Simulation summary

| Crystal | Space group | System | Theory | Remark | Result | observed |
|---|---|---|---|---|---|---|
| TiGe2O6 | C2 | - | rigid-ion Morse (force field) | - | V/N 17.6 Å3/atom | - |
| ScMn6Sn6 | P6/mmm | spins alternating (0001) planes | optB86b-vdW | - | N(E) within ~0.4 eV of EF 0.766 states/eV per atom; maximum atom-resolved spin moment 2.213 μB | ScMn6Sn6 (P6/mmm): ordered moment 2.19 μB (for Mn, 2 K, neutron diffraction) |
| VW2MoSi8 | P2/m | biaxially strained by +1% in the (010) plane | DFT-r2SCAN | - | V/N 13.4 Å3/atom | - |
| GeS | - | sheet, uniaxial strain of -1.5% parallel to the shortest primitive vector | SevenNet-0 (machine-learned potential) | without LO-TO splitting | ω_max(Γ) 225 cm⁻¹ | - |
| HfWN2 | P-6m2 | -2.4% biaxial strain in the (0001) plane | DFT-PBE | - | V/N 10.6 Å3/atom | - |
| SnTiS2Se2 | P3m1 | biaxially strained by -1% in the (0001) plane | rVV10 | - | V/N 23.1 Å3/atom | - |
| SnBiSbS4 | - | sheet | HSE06@PBE | doubtful | CBM depth below vacuum 5.13 eV | - |
| Ti2VSnSe8 | P-3m1 | - | vdW-DF-cx | - | N(E) within ~0.4 eV of EF 0.420 states/eV per atom; spin polarization P close to the Fermi level 35.27 %; maximum atom-resolved spin moment 1.248 μB | - |
| Pt3Cd | Pm-3m | - | DFT-PBE | - | compression modulus 190 GPa | - |
| GeTaCSn | Pmm2 | 4.5 GPa | DFT-PBEsol | - | density 8.641 g/cc; average nearest-neighbor distance 2.215 Å; average distance from the Ta site to its 2 nearest neighbors 2.047 Å | - |
| YSc3In2N6 | Cm | ε = -2.25% along [100], all other strain components zero | MACE-MPA-0 (machine-learned potential) | - | E_strain 5.690 meV per atom; uniaxial stress (tension positive) -6.848 GPa | - |
| ordered Hf0.5Zr0.5N | P-6m2 | - | DFT-PBEsol | - | unit cell dimension a 3.142 Å; c lattice constant 5.413 Å; density 10.69 g/cc; average nearest-neighbor distance 2.256 Å; minimum first-shell distance around Zr 2.276 Å; maximum distance from Zr to its first-shell neighbors 2.276 Å | - |
| rocksalt MgS | Fm-3m | applied [001]–[110] shear of +3.6% | DFT-PBE | doubtful | electron band mass 0.35 m₀ | - |
| rutile MgF2 | P42/mnm | biaxially strained by -1.2% in the (001) plane | DFT-PBEsol | - | E_strain 2.336 meV per atom; average of the two in-plane principal stresses (tension taken as positive) -2.346 GPa | - |
| VSeO4 | P21/c | NSP calculation | DFT-PBE | doubtful: it includes the strain energy of another functional's geometry | energy relative to the ferromagnetically initialized configuration 197.5 meV per V atom | - |
| SrS | Fm-3m | on the lattice of SrSe | DFT-PBE | - | average electronic part of the relative permittivity 4.480; long-wavelength refractive index n∞ averaged over polarisation directions 2.116; birefringence Δn (ne − no) 0.000 | unstrained SrS (Fm-3m): refractive index 2.107 (at 589 nm, tabulated sodium D-line value); unstrained SrS (rock-salt, Fm-3m): electronic permittivity 4.4 |
| plattnerite (PbO2) | - | - | DFT-PBEsol | doubtful: it includes the strain energy of another functional's geometry | heat of formation -0.90 eV atom⁻¹ | formation enthalpy -277.4 kJ/mol (plattnerite, 298.15 K) |
| MgCo6Ge3Si3 | P-6m2 | biaxially strained by +2.4% in the (0001) plane | DFT-PBE | - | unit cell dimension a 5.114 Å; c lattice constant 7.467 Å; density 6.677 g/cc; average nearest-neighbor distance 2.381 Å; minimum first-shell distance around Ge 2.417 Å; maximum distance from Ge to its first-shell neighbors 2.649 Å | - |
| Ti3Nb3C4 | P-3m1 | 5 GPa | DFT-PBEsol | - | V/N 12.2 Å3/atom | - |
| Sr2SnNbO6 | P4/mmm | - | DFT (LDA) | - | V/N 13.0 Å3/atom | - |
| spinel MnFe2O4 | Fd-3m | - | MACE-MPA-0 (machine-learned potential) | - | V/N 11.8 Å3/atom | volume 10.96 Å³/atom (diffraction) |
| RuCo3GeSi3 | R3 | +0.8% uniaxial strain along [11-20] | DFT-PBE | - | calculated energy band gap 0.00 eV | - |
| 2H-CuAlO2 | P63/mmc | 15 GPa | DFT-PBEsol | - | V/N 9.2 Å3/atom | CuAlO2 (P63/mmc) at ambient pressure: volume 9.99 Å³/atom (diffraction) |
| ZrNbC2 | R-3m | uniaxial strain ε = +1.5% along [0001] | DFT-PBE | - | mean transverse strain ε_trans -0.345 % | - |